Simulation summary

r2SCAN gives the In-Sn-Cu compound InSnCu2 (P-6m2) (3 + 3 superlattice) an E_form of 0.01 eV atom⁻¹.
PBEsol+DMFT gives NbSe2 (R3m) a long-time d-shell moment in the paramagnet (maximum over sites) of 0.270 μB, a largest instantaneous d-electron local moment of 1.716 μB and a m*/m_band of 1.156.
GLLB-SC gives PbSnSSe (Cm) a conduction-band effective mass of 0.26 m₀.
r2SCAN predicts that CaO2 (I4/mmm) has a volume of 12.1 A^3/atom.
PET-OMAD-S (machine-learned potential) gives ZnHgAs2P2 (C2) (1 + 1 superlattice) a volume of 21.4 A^3/atom.
RPA@r²SCAN predicts that Al2SeS (Cmmm) (1 + 1 superlattice) has an E_form of -0.86 eV atom⁻¹.
LDA gives the Ag-Au-In compound AgAuIn2 (P21/c) (2 + 2 superlattice) a calculated bandgap energy of 0.00 eV.
MACE-MPA-0 (machine-learned potential) gives ZrGeO4 (I41/amd) an E_form of -2.67 eV atom⁻¹.
PBEsol+DMFT predicts that Ti4CrWAl2Ga2 (P2/m) (2 + 2 superlattice) has a calculated bandgap energy of 0.00 eV.
PBEsol gives tetragonal zircon BiVO4 (I41/amd) an E_form of -2.02 eV atom⁻¹.
PBEsol gives Hg3ZnSeSTe2 (P3m1) (2 + 2 superlattice) a calculated bandgap energy of 0.00 eV.
PBEsol predicts that NiSiGe (P4/mmm) (2 + 2 superlattice) has a near-Fermi-level density of states (DOS, window half-width ≈ 0.4 eV) of 0.314 states/eV per atom, a polycrystalline shear modulus in the Voigt-Reuss-Hill approximation of 42.11 GPa, an isotropic Young's modulus in the Voigt–Reuss–Hill (VRH) scheme of 114.7 GPa, a ν_VRH of 0.362, an aggregate compressional wave velocity V_P of 5.583 km/s and a speed of sound (shear waves, polycrystal) of 2.596 km/s.
PET-OMat-S (machine-learned potential) gives the Ba-Zn-Bi compound BaZn2Bi2 (I4/mmm) a volume of 29.3 A^3/atom.
PBEsol gives the Ti-Mo-Co compound Ti4MoCo3 (P4/mmm) a volume of 13.3 A^3/atom.
PBEsol gives the Sr-Zn-In-Pb compound SrZnIn2Pb (I4mm) an E_form of -0.26 eV atom⁻¹.
LDA predicts that the Pd-Au compound PdAu4 (Immm) has a near-Fermi-level density of states (DOS, window half-width ≈ 0.4 eV) of 0.366 states/eV per atom.
r2SCAN gives the Ba-Sr-Ca-Ag compound BaSrCa2Ag2 (C2/m) (2 + 2 superlattice) a near-Fermi-level density of states (DOS, window half-width ≈ 0.4 eV) of 0.857 states/eV per atom.
SCAN+rVV10 predicts that ZrTiO4 (Pmma) (2 + 2 superlattice) has a volume of 12.8 A^3/atom.
HSE06 gives rutile titanium dioxide (P42/mnm) a calculated bandgap energy of 3.44 eV. In the lab, TiO2 (P42/mnm) shows a band gap of 3.0 eV (rutile, bulk).
PBEsol gives NbMoAs2 (niobium molybdenum arsenide) (C2) (3 + 3 superlattice) a volume of 16.5 A^3/atom.
Stillinger-Weber (force field) gives Zn2Cd2SeTe3 (R3m) (2 + 2 superlattice) an incompressibility of 51 GPa.
LDA predicts that the Nb-Mo-Ru-Co compound NbMoRu2Co2 (P-6m2) (1 + 1 superlattice) has an E_form of -0.17 eV atom⁻¹.
PBEsol gives LaCmBr3Cl3 (P-6) (1 + 1 superlattice) an E_form of -2.22 eV atom⁻¹.
PET-OMat-S (machine-learned potential) predicts that Y2Hf4C3N3 (P2/m) (1 + 1 superlattice) has an incompressibility of 205 GPa.
HSE06 predicts that the Ba-Pt-Cu-Au compound BaPt2Cu2Au (Cccm) has a calculated bandgap energy of 0.00 eV.
r2SCAN predicts that PtCo4 (I4/m) (remark: doubtful: it includes the strain energy of another functional's geometry) has an E_form of -0.05 eV atom⁻¹.
r2SCAN gives the Ti-Al-Pt compound Ti2Al3Pt3 (R-3m) (1 + 1 superlattice) a volume of 15.1 A^3/atom.
LDA predicts that the Ta-Nb-Fe-Pt compound TaNbFe4Pt2 (P4/mmm) (1 + 1 superlattice) has a total magnetic moment per atom of 0.65 μ_B/atom.
r²SCAN-L gives K2RuI6 (potassium ruthenium iodide) (Fm-3m) a total magnetic moment per atom of 0.22 μ_B/atom.
r2SCAN predicts that the Y-Os compound YOs2 (Fd-3m) has an E_form of -0.30 eV atom⁻¹. Experimentally, YOs2 (P63/mmc) has a formation enthalpy of -74.4 kJ/mol (powder, direct synthesis calorimetry at 1473 K).
mBEEF predicts that the Nb-Mo-W-Al compound NbMoWAl (P4/mmm) (2 + 2 superlattice) has a calculated bandgap energy of 0.00 eV.
HSE06 predicts that Sc6SiGeS4 (Pmmm) (1 + 1 superlattice) has a calculated bandgap energy of 0.00 eV.